Tc2As3 (#2); hybrid DFT (HSE06); volumetric mass density 8.71 g/cm3; decomposition energy ΔEd (compound minus competing phases) -7 meV atom⁻¹
GaSi3 (#164); DFT (r2SCAN); mean atomic volume 20.3 Å^3/atom
Na2S4O6·2H2O (C2); r2SCAN+rVV10; shear modulus μ 11 GPa; elastic modulus 29 GPa
KMnMoO4F (#15); DFT (r2SCAN); magnetic moment per atom 0.00 Bohr magnetons per atom
CaMn2Si2 (#139); DFT (r2SCAN); formation energy from the elements -0.49 eV per atom
nickel(II) oxide (#194); r2SCAN+U (remark: not an altermagnet); degree of spin polarisation of a current flowing in the best direction 0.00 %; max. AM spin splitting 0.00 eV; average altermagnetic (AM) splitting of opposite-spin bands 0.000 eV
Sr3SnOSe4 (#26); DFT (r2SCAN); formation energy from the elements -1.95 eV per atom
LaBiFe2O6 (Pmc21); hybrid DFT (HSE06); calculated VBM–CBM gap 3.58 eV; vs experimental value: LaBiFe2O6 (orthorhombic perovskite, Pnma): band gap = 2.17 eV (ceramic, UV-Vis-NIR diffuse reflectance)